Calculated properties

Calculations on anti-Ruddlesden–Popper Ca4Bi2O with PBEsol yield a lowest Γ-point phonon frequency excluding acoustic modes (imaginary reported as negative) of 59.86 1/cm. With PBEsol, we obtain for cubic IrGe in P213 a cell volume per atom of 14.4 Å3/atom. In the lab, IrGe (Pnma) shows a volume of 15.37 Å³/atom (diffraction). Calculations on orthorhombic TiCuZnCd in Pmmm with r2SCAN (remark: doubtful) yield an average electron speed at the Fermi level of 3.485 10⁵ m/s. With PBEsol, we obtain for orthorhombic Sr2CdSi in Amm2 a cell volume per atom of 30.7 Å3/atom.